First-principles data

Cu1 Nb4 Rh1 in No. 65
functional: r2SCAN+rVV10
mean atomic volume: 16.4 A^3/atom

ScVCr2O6 in R3
functional: r2SCAN
remark: not the ground state
ΔE<sub>f</sub>: -2.82 eV/atom

Cu4 Ni3 Rh1 in No. 139, under an applied pressure of 10 GPa
functional: r2SCAN+rVV10
total magnetic moment per atom: 0.26 μ_B/atom

CsRbH2 in P4/mmm, +2.4% biaxial strain in the (110) plane, other dimensions held
functional: PET-MAD-S 1.6 (machine-learned potential)
strain energy per atom: 3.275 meV/atom
average in-plane stress (tensile positive): 0.808 GPa

ordered Sc<sub>2</sub>Te<sub>0.75</sub>Se<sub>2.25</sub> in No. 5, biaxially strained by +4.5% in the (010) plane
functional: HSE06
a-axis lattice constant: 11.61 angstrom
lattice constant b: 7.667 angstrom
lattice constant c: 13.52 angstrom
mass per unit volume: 4.421 g/cc
mean nearest-neighbor separation: 2.719 angstrom
smallest first-neighbour distance of tellurium: 2.874 angstrom

Cs2 I6 Sn1 in No. 225
functional: PBEsol
mean atomic volume: 42.8 A^3/atom
observed: volume = 43.67 Å³/atom (293 K, diffraction)

Cu1 N1 V3 in No. 221
functional: HSE06
remark: without LO-TO splitting
ω<sub>max</sub>(Γ): 787 1/cm

O4 Ti2 Zn1 in No. 63
functional: r2SCAN
mass per unit volume: 5.405 g/cc
mean nearest-neighbor separation: 2.034 angstrom
a-axis lattice constant: 2.886 angstrom
lattice constant b: 9.563 angstrom
lattice constant c: 10.03 angstrom
average Zn-site bond length (6 nearest neighbors): 2.169 angstrom

Cd1 Cu1 La3 Si2 Zn2 in No. 38
functional: PET-MAD-S 1.6 (machine-learned potential)
remark: without LO-TO splitting
ω<sub>max</sub>(Γ): 242 1/cm

As1 Ca2 Ni3 in No. 166, [0001]–[11-20] shear strain: +3.6%
functional: optB88-vdW
density of states N(E) averaged over approximately E<sub>F</sub> ± 0.2 eV: 0.567 states/eV per atom

Ti2Zr2O in P4/mmm, +0.8% biaxial strain in the (110) plane
functional: PBEsol
density of states N(E) averaged over approximately E<sub>F</sub> ± 0.2 eV: 1.081 states/eV per atom
strain energy per atom: 1.399 meV/atom
average in-plane stress (tensile positive): 1.950 GPa

C5 Nb2 Ta2 V1 in No. 160, biaxially strained by +1.5% in the (0001) plane
functional: PBEsol
mean atomic volume: 10.8 A^3/atom

Ag1 Gd1 O1 Te1 in No. 129
functional: PBEsol
lowest zone-center optical phonon frequency (negative if imaginary): 44.25 1/cm

As1 Cl3 Mg3 in No. 6
functional: r2SCAN
ΔE<sub>f</sub>: -1.54 eV/atom

Bi1 Mn2 Na3 O6 in No. 5, biaxially strained by +2.25% in the (001) plane
functional: r2SCAN
electron effective mass: 1.66 m_e

Ag4 Au5 Zn1 in No. 10
functional: HSEsol
calculated energy gap: 0.00 eV

Nb3 Ru4 Zn1 in No. 166
functional: r2SCAN
elastic tensor component C<sub>33</sub>: 379.0 GPa
elastic tensor component C<sub>44</sub>: 95.01 GPa
ν<sub>H</sub>: 0.322
v<sub>L</sub> (polycrystal): 6.042 km/s
transverse acoustic velocity v<sub>T</sub> in polycrystalline form: 3.097 km/s
Debye characteristic temperature from elastic data: 417.6 K

I4 K1 Tl3 in No. 65
functional: PBEsol
bulk modulus B<sub>0</sub>: 16 GPa

C<sub>14</sub>H<sub>12</sub>O<sub>8</sub>S<sub>4</sub> in No. 2, biaxially strained by +2% in the (001) plane
functional: r2SCAN+D3(BJ)
remark: doubtful
electron effective mass: 3.20 m_e

Gd3 Pb7 in No. 65
functional: PBEsol
a-axis lattice constant: 4.532 angstrom
lattice constant b: 26.80 angstrom
lattice constant c: 4.582 angstrom
mass per unit volume: 11.47 g/cc
mean nearest-neighbor separation: 3.214 angstrom

As2 Pb1 Si1 in No. 122, lattice fixed to that of CdSiAs<sub>2</sub>
functional: HSE06
density of states N(E) averaged over approximately E<sub>F</sub> ± 0.2 eV: 0.172 states/eV per atom

Al7 Mo6 in No. 166, +1% axial strain in the [0001] direction
functional: PBEsol
mean atomic volume: 14.7 A^3/atom

Mo1 S2 Te2 Ti1 in No. 187
functional: SCAN
density of states N(E) averaged over approximately E<sub>F</sub> ± 0.2 eV: 0.570 states/eV per atom

Ag3 Ni5 in No. 65
functional: SevenNet-0 (machine-learned potential)
lowest zone-center optical phonon frequency (negative if imaginary): 50.11 1/cm